DFT results

With DFT-LDA, we obtain for an ultrathin sheet of Ga₈Te₃Se₅ (Cm) (2L) a calculated energy gap of 0.97 eV.

Calculations on Au₄In₃Sn₃ (P3m1) with HSE06 hybrid DFT yield a ΔE_f of -0.18 eV per atom.

Calculations on an ultrathin sheet of CoC₄N₂H₄Cl₂ with DFT (PBEsol) yield a vacuum work function of 4.86 eV.

Calculations on a (101̄1) slab of Co₄Pd (R3̄m) (8.8 Å thick layer) with optB88-vdW (remark: doubtful: it includes the strain energy of another functional's geometry) yield a surface energy σ of 2.46 J m-2.

With DFT (PBEsol), we obtain for NaLiCuF₆ (P312) a net spin moment of 0.11 μ_B/atom.

Calculations on a neutral v_Ni center (site 4 of 6) in Pt₂Ni₆Ge₃Si₅ (Pm) (simulation box of 32 atoms) with r2SCAN meta-GGA yield an average outward relaxation of the first-neighbor shell around the defect of -0.038 Å and a displacement d_max of the most displaced host atom of 0.230 Å.

With rev-vdW-DF2, we obtain for a (101̄0) slab of Sc₄Pd₂AgIn (R3̄m) (6.8 Å thick layer) a near-Fermi-level density of states (DOS, window half-width ≈ 0.2 eV) of 0.784 states/eV per atom.

Calculations on H₂MnOCl₂ (Pnma) with r2SCAN meta-GGA yield a ΔE_f of -1.36 eV per atom. In the lab, it shows a formation enthalpy of -789.6 kJ/mol (298 K, quoted from the National Bureau of Standards tables).

Calculations on Sr₂CaAl₉ (R3̄m) with r2SCAN meta-GGA yield a near-Fermi-level density of states (DOS, window half-width ≈ 0.4 eV) of 0.376 states/eV per atom.

With r2SCAN meta-GGA, we obtain for Sc₄SiTe₃ (I4/mmm) a cell volume per atom of 24.4 Å3/atom.

Calculations on a neutral Hf_Cr center (site 1 of 3) in CrHfCN (P3m1) (simulation box of 48 atoms) with HSE06 hybrid DFT yield a total magnetic moment per cell of 31.3 μB and a maximum atom-resolved spin moment of 2.906 μB.

With DFT (PBEsol), we obtain for a Ru_Fe center (site 1 of 3) in Fe₃Co₅Ni₂ (Cm) (1 of 9 replaced) a near-Fermi-level density of states (DOS, window half-width ≈ 0.4 eV) of 1.273 states/eV per atom, a spin polarization ratio near the Fermi energy of -20.50 %, a total magnetic moment per cell of 44.37 μB and a maximum atom-resolved spin moment of 2.420 μB.

With DFT (PBEsol), we obtain for CuAg₃Sb₄S₈ (Pm) a calculated energy gap of 0.98 eV.

Calculations on Co substituting for Cu in 2H-CuAlO2 (P63/mmc) (1 in 8) with r2SCAN meta-GGA yield a total magnetic moment per cell of 2 μB and a maximum atom-resolved spin moment of 1.915 μB.

With DFT (PBEsol), we obtain for a neutral P_As center (site 1 of 2) in In₆P₃As₂Sb (P1) (36-atom cell, μ_i = μ_i(pure element)) a defect formation energy of -0.02 eV.

With DFT-LDA, we obtain for a neutral Sb vacancy in InB4PSb4 (I-4) (30-atom cell, from the pure elements) (remark: doubtful: it includes the strain energy of another functional's geometry) a defect formation energy of 2.11 eV.

With HSE06 hybrid DFT, we obtain for YbHBr (P4/nmm) (remark: doubtful: two programs disagree under PBEsol) a calculated energy gap of 2.89 eV.

Calculations on Al₄SeS₃Te₂ (Cm) with r2SCAN meta-GGA yield an aggregate shear-wave velocity V_S of 2.557 km/s and a Debye temperature from elastic wave velocities of 282.3 K.

Calculations on a (100) slab of BaIr₂In₅ (Immm) (6.5 Å thick layer) with DFT (PBEsol) yield a near-Fermi-level density of states (DOS, window half-width ≈ 0.2 eV) of 0.530 states/eV per atom.

With HSE06 hybrid DFT, we obtain for a Mn_Li center (site 2 of 2) in antifluorite Li₆CoO₄ (4.17% Mn doping) (remark: doubtful) a maximum atom-resolved spin moment of 3.643 μB.

Calculations on Al₅InAs₆ (P31m) with TASK yield a hole conductivity effective mass (directional harmonic mean) of 0.355 mₑ.

Calculations on Mn₄GaC₂As (P6̄m2) with DFT-LDA yield a near-Fermi-level density of states (DOS, window half-width ≈ 0.2 eV) of 0.643 states/eV per atom, a spin polarization ratio near the Fermi energy of -19.52 % and a maximum atom-resolved spin moment of 1.674 μB.

Calculations on Au₈Cu₆InGa (Cmmm) with DFT (PBEsol) yield a cell volume per atom of 15.0 Å3/atom.

Calculations on a (001) slab of Cr₂Hf₂C₃ (C2/m) (4.8 Å thick layer) with HSE06 hybrid DFT (remark: doubtful: it includes the strain energy of another functional's geometry) yield a surface energy σ of 1.87 J m-2.